First-principles data

With HSE06@PBE, we obtain for cubic potassium tantalum oxide (KTaO3) in Fd-3m, no. 227 a theoretical smallest direct gap of 5.156 eV. Measurements on KTaO3 (Pm-3m) find a smallest direct gap of 4.35 eV (single crystal, spectroscopic ellipsometry).
Calculations on rhombohedral lead zinc sulfide (Pb2Zn3S5) in R3m, no. 160 (at 4.5 GPa) with GW (G₀W₀@r²SCAN) yield a theoretical smallest direct gap of 1.618 eV.
With vdW-DF3-opt1, we obtain for chalcopyrite GaAgSe2 in I-42d, no. 122 (+3.38% shear strain between [001] and [110]) a theoretical smallest direct gap of 0.148 eV. Experiment gives unstrained GaAgSe2 (I-42d) a band gap of 1.8 eV (powder, optical band gap).
Calculations on orthorhombic B5P2AsSb2 in Imm2, no. 44 with BLYP yield a theoretical smallest direct gap of 0.701 eV.